Simulation summary

Experimentally, unstrained WC (P-6m2) has a volume of 10.32 Å³/atom (diffraction). Calculations on α-tungsten carbide (-2.4% uniaxial strain along [1-100]) with DFT (PBEsol) yield a volume of 10.2 Å³/atom.
With PET-MAD-S 1.6 (machine-learned potential), we obtain for MgZnLa$_{2}$Al$_{2}$ [Immm] a volume of 24.8 Å³/atom.
In experiments on ZrSi2 (Cmcm), the volume is 16.79 Å³/atom (diffraction). With HSE06 hybrid DFT, we obtain for zirconium disilicide [P6$_{2}$22] a volume of 16.4 Å³/atom.
With rVV10, we obtain for C$_{10}$H$_{8}$As$_{3}$O$_{6}$Ta [C2] a volume of 13.5 Å³/atom.
Calculations on Li$_{2}$ScInS$_{4}$ [P222$_{1}$] with r2SCAN meta-GGA yield a volume of 22.8 Å³/atom.
Experiment gives HgTe (F-43m) a volume of 34.01 Å³/atom (diffraction). With DFT (PBEsol), we obtain for wurtzite mercuric telluride a volume of 34.5 Å³/atom.
With r2SCAN meta-GGA, we obtain for YCo$_{2}$Al$_{2}$ [I4/mmm] a volume of 15.8 Å³/atom.
Calculations on TiPdPb [F$\bar{4}$3m] with r2SCAN meta-GGA yield a volume of 20.5 Å³/atom.
With DFT-LDA, we obtain for MnRu$_{2}$PtNi$_{4}$ [P4/mmm] a volume of 11.6 Å³/atom.
Calculations on Ti2CuAl [Pmmm] with EAM (force field) (remark: doubtful: it relaxed to a cell whose proportions differ from the given one's by over 8%) yield a volume of 16.1 Å³/atom.
With r2SCAN meta-GGA, we obtain for Fe$_{2}$IrZn [Cmmm] (spins parallel) (remark: doubtful: it relaxed to a cell whose proportions differ from the given one's by over 8%) a volume of 13.2 Å³/atom.
Experimentally, unstrained Ti3C2Si (P63/mmc) has a volume of 11.89 Å³/atom (diffraction). With HSE06 hybrid DFT, we obtain for Ti$_{3}$C$_{2}$Si [P6$_{3}$/mmc] (+3% biaxial strain in the (10-10) plane) a volume of 12.4 Å³/atom.